First-principles data

Q: What does r2SCAN give for a (11-3) slab of double perovskite TaGdSr2O6?
A: The surface energy is 1.19 J/m2.

Q: What does r2SCAN give for Fe4Zn5 (space group I4/mmm)?
A: The largest atomic moment is 2.80 μB, the magnetisation is 1.07 T, the size of the spin polarisation at Fermi level is 30 % and the lead of parallel spins over the best other order is 15 meV per magnetic atom.

Q: What does r²SCAN+U give for a (010) slab of NiZnSi2O6 (space group C2/c, #15)?
A: The surface energy is 0.96 J/m2.

Task: estimate the r2SCAN result for a (001) slab of CdRh2Ge (space group P4/mmm, #123).
Answer: surface energy 1.40 J/m2

Task: estimate the r²SCAN+rVV10 result for olivine-type Mn2SiS4 (space group Pnma).
Answer: elongation of the equilibrium shape 1.09, flatness of the equilibrium shape 1.27, share of the equilibrium shape on its main form of face 32 %, mean surface energy of the equilibrium shape 0.60 J/m², formation energy of a 5 nm particle -0.881 eV per atom and sphericity of the equilibrium shape 0.92

Task: estimate the r2SCAN result for a (111) slab of Ru3Ta (space group Pm-3m, #221).
Answer: surface energy 2.50 J/m2

Task: estimate the r2SCAN result for MoScGe (space group Pnma, #62).
Answer: energy of formation -0.61 eV/atom

Task: estimate the r2SCAN result for the (301) surface of SrCu3Sn4O12 (space group Im-3) (remark: may be polar).
Answer: surface energy 1.50 J/m2

Q: What does r2SCAN give for SnTi2O6 (space group P42/mnm, #136)?
A: The electronic permittivity by r2SCAN is 5.84.

Q: What does r2SCAN give for RhRuZr2 (space group Fm-3m, #225)?
A: The density is 9.18 g/cm³, the energy above competing phases is 55 meV/atom, the cohesive energy is 6.52 eV/atom and the states at Fermi level is 0.79 per eV per atom.

Task: estimate the r2SCAN result for RuCrP (space group Pnma, #62).
Answer: net moment 0.00 μB/atom

Q: What does r²SCAN+rVV10 give for a (100) slab of Er2BaTe4 (space group Pnma, #62)?
A: The surface energy is 0.56 J/m2.

Q: What does r²SCAN+rVV10 give for a (100) slab of PbSc3B (space group Pm-3m, #221)?
A: The surface energy is 1.55 J/m2.

Task: estimate the PET-MAD, on structures that it relaxed and DFT didn't result for a (110) slab of Al2CuRh (space group Fm-3m, #225) (remark: on (110), next to Rh).
Answer: barrier to splitting gaseous H2 by a learned potential, which relaxed the structures 0.19 eV and transition-state energy for splitting H2 by a learned potential, which relaxed the structures 0.19 eV

Q: What does r2SCAN give for BiLaSe (space group P4/nmm, #129)?
A: The energy of formation is -1.66 eV/atom.

In experiments on SnNiHf (F-43m), the volume is 18.76 Å³/atom (diffraction).
Task: estimate the r²SCAN+rVV10 result for MgAgAs-type SnNiHf.
Answer: volume 18.5 Å³/atom

Task: estimate the PBE0 result for Al8FeSi7O28 (space group P1, #1) (remark: the magnetic order is undecided).
Answer: largest atomic moment 3.09 μB and magnetisation 0.10 T

Task: estimate the r2SCAN result for Ni3Zr3N (space group Fd-3m, #227).
Answer: net moment 0.00 μB/atom

Task: estimate the r2SCAN result for Be2Ru (space group P63/mmc, #194).
Answer: bulk modulus 209 GPa

Q: What does r²SCAN+rVV10 give for Ba2CaMgAl2F14 (space group C2/c)?
A: The elongation of the equilibrium shape is 1.28, the flatness of the equilibrium shape is 1.12, the share of the equilibrium shape on its main form of face is 60 %, the mean surface energy of the equilibrium shape is 0.69 J/m², the formation energy of a 5 nm particle is -4.044 eV per atom and the sphericity of the equilibrium shape is 0.876.

Q: What does HSE06+MBD-FI (on r²SCAN+rVV10's structures) give for beta-SnS (space group Cmcm, #63) (scheme: MBD-FI, parts: layers)?
A: The exfoliation energy in HSE06+MBD-FI is 32.5 meV/Å².

Q: What does r²SCAN, from the Fermi surface give for Co3Fe2Er (space group P6/mmm, #191)?
A: The mean plasma frequency is 4.36 eV.

Measurements on Ca2SiO4 (P21/c) find a volume of 12.32 Å³/atom (diffraction).
Task: estimate the r2SCAN result for Ca2SiO4 (space group Fd-3m, #227).
Answer: volume 12.1 Å³/atom

Task: estimate the r²SCAN+rVV10 result for RhIn7Hg16Ag8Se32 (space group P1, #1) (treated as non-magnetic).
Answer: energy of formation -0.31 eV/atom

Task: estimate the HSE06, as a correction to r²SCAN+rVV10 result for a (001) slab of SnTi3O8 (space group P2, #3).
Answer: ionisation energy by HSE06 8.25 eV and electron affinity by HSE06 4.21 eV

Q: What does r²SCANh give for Zn16GeSi7O32 (space group Cm, #8)?
A: The net moment is 0.00 μB/atom.

Q: What does r2SCAN give for B2 CoHf (space group Pm-3m, #221)?
A: The density is 12.39 g/cm³, the cohesive energy is 5.96 eV/atom and the states at Fermi level is 0.378 per eV per atom.

Task: estimate the PBEsol result for NaPt3B (space group P6/mmm).
Answer: bulk modulus 178 GPa

Q: What does r2SCAN give for a (110) slab of InAgBa2O4 (space group P4/mmm, #123)?
A: The surface energy is 0.80 J/m2.

Task: estimate the r2SCAN result for a (013) slab of SnGaCa2N (space group P21/m, #11) (remark: perhaps lowered by a distortion).
Answer: surface energy 0.63 J/m2

Q: What does r2SCAN give for a (010) slab of ReNb (space group Cmmm, #65)?
A: The surface energy is 2.76 J/m2.

Q: What does r2SCAN give for a (001) slab of Zr4MgN5 (space group I4/m, #87) (remark: on (001), O next to Zr, H to N)?
A: The energy of H2O's fragments side by side in r2SCAN is -0.98 eV.